DFT results

With r2SCAN, we obtain for ZrRhP (space group Pnma) (remark: without LO-TO splitting) a highest zone-center phonon of 363 cm⁻¹. With r2SCAN+U+rVV10, we obtain for Cs₂NaVCl₆ (space group Fm3̄m) (remark: without LO-TO splitting) a highest zone-center phonon of 304 cm⁻¹. As measured, MgCO3 (R-3c) has a highest zone-centre phonon of 1446 cm⁻¹ (single crystal, Raman). With r2SCAN, we obtain for magnesite (MgCO₃) (space group R3̄c) (remark: without LO-TO splitting) a highest zone-center phonon of 1459 cm⁻¹. With r2SCAN+U, we obtain for BiMn₂O₂(PO₄) (space group Pnma) (remark: without LO-TO splitting) a highest zone-center phonon of 1119 cm⁻¹. Calculations on SeS (space group Fddd) with r2SCAN+rVV10 (remark: has imaginary modes; without LO-TO splitting) yield a highest zone-center phonon of 395 cm⁻¹. Calculations on GeSb₄Te₆S (space group P3̄m1) with r2SCAN+rVV10 (remark: without LO-TO splitting) yield a highest zone-center phonon of 218 cm⁻¹. With r2SCAN, we obtain for CaMn2PN (space group Cmcm) (remark: without LO-TO splitting) a highest zone-center phonon of 725 cm⁻¹. With r2SCAN, we obtain for CaAl12O19 (space group P63/mmc) (remark: has imaginary modes; without LO-TO splitting) a highest zone-center phonon of 891 cm⁻¹. Calculations on Bi₃IrO₇ (space group Cmcm) with r2SCAN (remark: has imaginary modes; without LO-TO splitting) yield a highest zone-center phonon of 677 cm⁻¹. With PBEsol+U, we obtain for CaCu3O4 (space group Pm-3n) (remark: without LO-TO splitting) a highest zone-center phonon of 542 cm⁻¹. Calculations on Sr₂RhTaO₆ (space group I4/m) with r2SCAN (remark: has imaginary modes; without LO-TO splitting) yield a highest zone-center phonon of 847 cm⁻¹. Calculations on La3BeVS7 (space group P63) with r2SCAN (remark: without LO-TO splitting) yield a highest zone-center phonon of 527 cm⁻¹.